DFT results

When Ni₂SrZr [P4/mmm, No. 123] is calculated with HSE06, the volume is 20 Å³ per atom. When CGaNbTi [P-6m2, No. 187] is calculated with rMS-RPBEl, the volume is 14 Å³ per atom. We ran PET-OMat-S (machine-learned potential) on MgPb₅SSe₅ [P2/m, No. 10] (ε_biax = +1.5% in the (001) plane) and found that its volume is 28 Å³ per atom. We ran PBEsol on Ag₂GeHgSe₄ [I-4, No. 82] and found that its volume is 26 Å³ per atom. We ran r2SCAN+rVV10 on CoInMn₂ [F-43m, No. 216] (ε_biax = -0.5% in the (111) plane) (remark: not the ground state) and found that its volume is 14 Å³ per atom. Experimentally, InBr (Cmcm) has a volume of 32.67 Å³/atom (diffraction). We ran PBEsol on InBr [Fm-3m] and found that its volume is 34 Å³ per atom. We ran r2SCAN+D3(BJ) on As₂BaCaMg₂P₂Sr₂ [Cm, No. 8] and found that its volume is 28 Å³ per atom. When O₃Ru₂ [Immm, No. 71] is calculated with r2SCAN, the volume is 11 Å³ per atom. We ran r2SCAN+D3(BJ)-ATM on NTi₃ [Cmmm, No. 65] and found that its volume is 14 Å³ per atom. We ran PBEsol on BeSe₂Te₃Zn₄ [Cm, No. 8] and found that its volume is 24 Å³ per atom. When Ti2VC3 [P-3m1] is calculated with PBEsol, the volume is 9 Å³ per atom. We ran r2SCAN on As₂Ga₅P₂Sb [R3m, No. 160] (at p = 3 GPa) and found that its volume is 22 Å³ per atom. When Ag₂Y₃ [Cmmm, No. 65] is calculated with PET-OMAD-S (machine-learned potential), the volume is 25 Å³ per atom. When Nb₃Ru [Immm, No. 71] is calculated with HSEsol+SOC, the volume is 16 Å³ per atom. When ordered Hg₀.₅Zn₀.₅S [P3m1, No. 156] is calculated with LDA, the volume is 21 Å³ per atom. When CuO2Sc (R-3m) is measured, the volume is 12.75 Å³/atom (diffraction). We ran PET-OMat-S (machine-learned potential) on rhombohedral CuO₂Sc and found that its volume is 13 Å³ per atom. When ordered Sn₀.₂₅Si₀.₇₅ [P-4m2, No. 115] (uniaxial [100] strain of -3%) is calculated with LDA, the volume is 23 Å³ per atom. We ran WC on Pd₃ScZn₂ [P4/mmm, No. 123] and found that its volume is 15 Å³ per atom. When GeTl2Se2O8 [R-3m] is calculated with r2SCAN, the volume is 16 Å³ per atom. Experimentally, CrCuSe2 (R3m) has a volume of 18.89 Å³/atom (diffraction). When CrCuSe₂ [R3m, No. 160] is calculated with PET-OMat-S (machine-learned potential), the volume is 19 Å³ per atom. Experiment gives CaO (Fm-3m) a volume of 13.95 Å³/atom (298 K, diffraction). When rock-salt CaO [Fm-3m, No. 225] is calculated with r2SCAN+D4, the volume is 14 Å³ per atom. When InO₃Sb [Pna2₁, No. 33] is calculated with r2SCAN, the volume is 14 Å³ per atom. We ran HSE06 on Al₂Cu₂NiRhZr₂ [P-4m2, No. 115] and found that its volume is 15 Å³ per atom. We ran SevenNet-0 (machine-learned potential) on GaMnNi₂ [P4/mmm, No. 123] (remark: doubtful: it relaxed to a cell whose proportions differ from the given one's by over 8%) and found that its volume is 12 Å³ per atom. We ran r2SCAN on Ba₂F₈Sn [C2/m, No. 12] and found that its volume is 18 Å³ per atom. We ran LDA on CdMgO₆Sn₂ [Pm, No. 6] and found that its volume is 14 Å³ per atom. When BiF₈HgSb [Cm, No. 8] is calculated with PBEsol, the volume is 16 Å³ per atom. We ran PBEsol on ordered Mg₀.₄Zn₀.₆Te [I-4m2, No. 119] (uniaxial [110] strain of +0.75%) and found that its volume is 30 Å³ per atom. When GeLaRh [P-6m2, No. 187] is calculated with PBEsol, the volume is 22 Å³ per atom. We ran r2SCAN on Mn₃Nb₂Si [R-3m, No. 166] and found that its volume is 14 Å³ per atom. When Bi₄Ir₄SSe₃ [R3, No. 146] is calculated with r2SCAN, the volume is 21 Å³ per atom. When ordered Ge₀.₅Si₂.₅C [Pmm2, No. 25] (uniaxial [100] strain of +3.6%) is calculated with r2SCAN+SOC, the volume is 15 Å³ per atom.